DFT results

We ran r2SCAN on Nb$_7$N$_9$ [P3$_1$21, No. 152] and found that its shear modulus is 151 GPa and its Young's modulus is 380 GPa.
When Sc5Pt2In4 [Pbam] is calculated with r2SCAN, the shear modulus is 48 GPa and the Young's modulus is 123 GPa.
When zinc-blende InAs [F-43m] is calculated with r²SCAN+rVV10, the shear modulus is 29 GPa and the Young's modulus is 74 GPa. When it is measured, the shear modulus is 29.5 GPa (isotropic average of measured elastic constants) and the Young's modulus is 74 GPa.
When Al$_2$Te$_3$ [Cc, No. 9] is calculated with r²SCAN+rVV10, the shear modulus is 19 GPa and the Young's modulus is 48 GPa.
When MgCdS$_2$ [I$\bar{4}$2d, No. 122] is calculated with r²SCAN+rVV10, the shear modulus is 18 GPa and the Young's modulus is 50 GPa.
We ran r2SCAN on Ti3Sb [Pm-3n] and found that its shear modulus is 64 GPa and its Young's modulus is 164 GPa.
When Na$_2$(BH$_4$)Cl [I4$_1$/a, No. 88] is calculated with r²SCAN+rVV10, the shear modulus is 16 GPa and the Young's modulus is 40 GPa.
We ran r²SCAN+rVV10 on Mg$_5$InAl$_9$Te$_{20}$ [I$\bar{4}$, No. 82] and found that its shear modulus is 17 GPa and its Young's modulus is 43 GPa.
We ran r²SCAN+D4 on La$_3$C$_{12}$As$_2$ [P$\bar{3}$m1, No. 164] and found that its shear modulus is 58 GPa and its Young's modulus is 149 GPa.
When LaPd$_2$Pb [Pmma, No. 51] is calculated with r2SCAN, the shear modulus is 19 GPa and the Young's modulus is 54 GPa.
We ran r2SCAN on Ni8OSe15 [P1] and found that its shear modulus is 46 GPa and its Young's modulus is 115 GPa.
We ran r2SCAN on K$_2$LiGdH$_6$ [Fm$\bar{3}$m, No. 225] and found that its shear modulus is 13 GPa and its Young's modulus is 33 GPa.
We ran r²SCAN+rVV10 on LiCuTe [F-43m] and found that its shear modulus is 25 GPa and its Young's modulus is 65 GPa.
When Sc$_2$Te$_3$ [R$\bar{3}$m, No. 166] is calculated with r²SCAN+D4, the shear modulus is 18 GPa and the Young's modulus is 45 GPa.
We ran r²SCAN+U on YCu3O6 [I41/a] and found that its shear modulus is 50 GPa and its Young's modulus is 132 GPa.
When Li$_2$CaTiO$_4$ [P3$_1$21, No. 152] is calculated with r2SCAN, the shear modulus is 39 GPa and the Young's modulus is 98 GPa.
When Mg$_{27}$Te$_{16}$Se$_7$S$_4$ [F$\bar{4}$3m, No. 216] is calculated with r²SCAN+rVV10, the shear modulus is 38 GPa and the Young's modulus is 92 GPa.
When Ra$_2$PO$_2$N$_2$H [P2$_1$2$_1$2$_1$, No. 19] is calculated with r²SCAN+D4, the shear modulus is 30 GPa and the Young's modulus is 79 GPa.
We ran r²SCAN+rVV10 on Gd2YO3ClF2 [P4/nmm] and found that its shear modulus is 54 GPa and its Young's modulus is 138 GPa.
When LiMgNi3Al2 [I4mm] is calculated with r2SCAN, the shear modulus is 34 GPa and the Young's modulus is 86 GPa.
We ran r2SCAN on Sr$_2$Pd$_2$Al [Fdd2, No. 43] and found that its shear modulus is 24 GPa and its Young's modulus is 64 GPa.
When TaMoBC [Cmcm] is calculated with r2SCAN, the shear modulus is 220 GPa and the Young's modulus is 541 GPa.
We ran r2SCAN on Cr$_2$CN [P$\bar{6}$m2, No. 187] and found that its shear modulus is 279 GPa and its Young's modulus is 668 GPa.
When Sm3IrIn5 [P-62m] is calculated with r2SCAN, the shear modulus is 41 GPa and the Young's modulus is 103 GPa.
When Co$_3$Mn$_2$O$_8$ [Imm2, No. 44] is calculated with r²SCAN+U, the shear modulus is 76 GPa and the Young's modulus is 196 GPa.
When In$_{14}$NbTe$_{14}$ [P$\bar{1}$, No. 2] is calculated with r²SCAN+rVV10, the shear modulus is 15 GPa and the Young's modulus is 38 GPa.
We ran r²SCAN+rVV10 on Pb$_2$CdS$_3$ [P3m1, No. 156] and found that its shear modulus is 27 GPa and its Young's modulus is 71 GPa.
When Ba$_2$Nb$_2$O$_5$N [P4/mmm, No. 123] is calculated with PBEsol, the shear modulus is 110 GPa and the Young's modulus is 276 GPa.
When Ga$_4$Al$_{12}$GeAs$_{15}$ [R3m, No. 160] is calculated with r2SCAN, the shear modulus is 37 GPa and the Young's modulus is 94 GPa.
We ran r²SCAN+rVV10 on Tb3Mg2B4 [P-3m1] and found that its shear modulus is 49 GPa and its Young's modulus is 122 GPa.
We ran r2SCAN on Sr12RuGe3H6O4 [Im-3] and found that its shear modulus is 41 GPa and its Young's modulus is 98 GPa.
We ran r²SCAN+rVV10 on KNO$_3$ [Pmmn, No. 59] and found that its shear modulus is 15 GPa and its Young's modulus is 38 GPa. Experimentally, KNO3 (Pnma) has a shear modulus of 7.17 GPa and a Young's modulus of 18.9 GPa.